Simulation summary

compound, symmetry, case, theory, remark, result, experiment
CuCo5 intermetallic, No. 65, +1.5% (100) biaxial strain, MACE-MPA-0 (machine-learned potential), -, strain energy 3.432 meV/atom; mean in-plane normal stress in the tension-positive convention 3.152 GPa, -
scandium bismuth ruthenium oxide (ScBi3Ru2O9), No. 12, P = 5 GPa, r2SCAN meta-GGA, -, lattice parameter a 16.70 Å; b-axis lattice constant 5.758 Å; lattice constant c 3.982 Å; ρ 8.858 g/cm³; ⟨dNN⟩ 2.058 Å; minimum distance from Bi to its nearest neighbors 2.286 Å, -
SrGeCl6, Fm-3m, -, rev-vdW-DF2, without LO-TO splitting, top zone-centre optical mode 325 cm^-1, -
Fe5RhPt2 intermetallic, No. 139, -, r2SCAN meta-GGA, -, DOS near EF (about ±0.2 eV) 0.828 states/eV per atom; spin polarization P close to the Fermi level -59.67 %; maximum local spin moment 3.036 μB, -
C11H6ClO3P, P-1, -, r2SCAN+D3(BJ), without LO-TO splitting, top zone-centre optical mode 3266 cm^-1, -
C6H8N2O2, P21/c, -, HSE06+D3(BJ), -, volume 8.7 Å3/atom, "volume = 8.64 Å³/atom (173 K, diffraction)"
MnFeCo3PtNi2, No. 10, +3.6% (001) biaxial strain, PBEsol+DMFT, -, largest paramagnetic-state d-shell local moment at long times 3.406 μB; max. instantaneous d moment 3.603 μB, -
molybdenum indium oxide (Mo3InO9), No. 183, +1.2% uniaxial deformation along [0001], r2SCAN-L, -, theoretical E_gap 0.00 eV, -
MgPd5Sn, P4/mmm, -, LAK, -, DOS near EF (about ±0.2 eV) 0.494 states/eV per atom, -
C2H6N10S2, P-1, at 4.5 GPa, r2SCAN+D3(BJ), -, lattice parameter a 5.425 Å; b-axis lattice constant 5.442 Å; lattice constant c 6.698 Å; ρ 2.155 g/cm³; ⟨dNN⟩ 1.248 Å; minimum distance from N to its nearest neighbors 1.036 Å, -
LuIn2 intermetallic, No. 191, -, PBEsol+D3(BJ), -, DOS near EF (about ±0.4 eV) 0.391 states/eV per atom, -
TiCo4Al3 intermetallic, No. 139, P = 9 GPa, LAK, -, magnetic moment per atom 0.16 Bohr magnetons per atom, -
As2Se3, -, "sheet, +2.4% biaxial strain in its plane", HSE06@PBE, -, theoretical E_gap 0.96 eV, -
AgCo3Al4 intermetallic, No. 123, -, PET-OMat-S (machine-learned potential), without LO-TO splitting, top zone-centre optical mode 377 cm^-1, -
Mg3TaAu4 intermetallic, No. 123, -, SCAN, -, volume 16.7 Å3/atom, -
Si4CSn2Ge, No. 1, "Cm site ordering, fraction of unlike pairs = 67%", HISS, doubtful: it includes the strain energy of another functional's geometry, total energy minus that of the Cm configuration in which 100% of pairs are unlike 0.896 meV/atom, -